Computed values

According to GGA-PBE, monoclinic ordered GeS0.25Te0.25Se0.5 (space group Pm) has a calculated E_gap of 0.73 eV.

According to r2SCAN0, wurtzite CdTe (space group P63mc) (uniaxial strain ∥ [1-100]: +1%) has a calculated E_gap of 2.58 eV. In experiments on CdTe (P63mc), the band gap is 1.47 eV (film, UV-Vis absorption).

According to GGA-PBE, cubic CsPbCl3 (space group Pm-3m) (cell parameters taken from CsHgCl3) has a calculated lowest direct band-gap energy E_dir of 1.368 eV.

According to SevenNet-l3i5 (machine-learned potential), orthorhombic Ru2NiSi6 (space group Immm) has a polycrystalline shear modulus in the Voigt-Reuss-Hill approximation of 37.38 GPa and an E_Hill of 104.5 GPa.

At the GGA-PBE level, trigonal MgZn2S2Se (space group P3m1) shows a calculated lowest direct band-gap energy E_dir of 1.852 eV.

According to HSE06@PBE, rhombohedral GaAlO3 (space group R32) (under biaxial strain of +1% in the (0001) plane) has a calculated E_gap of 5.61 eV. Experimentally, GaAlO3 (alloy, R-3c) has a band gap of 6.45 eV (film, XPS energy-loss onset).

According to r2SCAN meta-GGA, orthorhombic CsGeI2Br (space group Pmmm) (+2% (001) biaxial strain, out-of-plane dimension fixed) has a calculated E_gap of 1.80 eV.

According to GGA-PBEsol, orthorhombic Fe2CoPt2Ir3 (space group Pmm2) (under biaxial strain of -1% in the (010) plane) has a maximum first-shell Fe–neighbour separation r_max of 2.733 angstrom and a strain perpendicular to the (010) plane of 1.059 %.